| compound | symmetry | system | functional | remark | result | experiment |
|---|---|---|---|---|---|---|
| Ba2BiNbO6 | C2/m | - | HSE06 hybrid DFT | - | theoretical direct band gap 3.114 eV | Ba2BiNbO6 (double perovskite, R-3): smallest direct gap = 3.24 eV (film, UV-vis transmission and reflection) |
| CClN | I4mm, #107 | external pressure of 3 GPa | rVV10 | - | theoretical direct band gap 4.348 eV | - |
| Ag2CdGa2S8Zn3 | P1, #1 | +3% axial strain in the [010] direction | HLE17 | - | theoretical direct band gap 2.444 eV | - |
| C18H14O2Se2 | P-1, #2 | in the unit cell of C18H14O2S2 | sX-LDA | - | theoretical direct band gap 1.212 eV | - |
| potassium lithium zinc oxide (KLiZn3O4) | Cm, #8 | - | r2SCANh | - | theoretical direct band gap 3.032 eV | - |
| Cd2Hg4S3Se3 | Cm | - | HSE12 | - | theoretical direct band gap 0.863 eV | - |
| C4F2O2Tl | P-1, #2 | +1.5% uniaxial deformation along [010], cell otherwise fixed | HSE06 hybrid DFT | doubtful: it relaxed to a cell whose proportions differ from the given one's by over 8% | theoretical direct band gap 4.565 eV; strain energy E_s -0.148 meV/atom; uniaxial stress (+ tensile, − compressive) 0.266 GPa | - |
| AgCd2AlTe4 | I-42m | - | DFT-LDA | - | theoretical direct band gap 0.849 eV | - |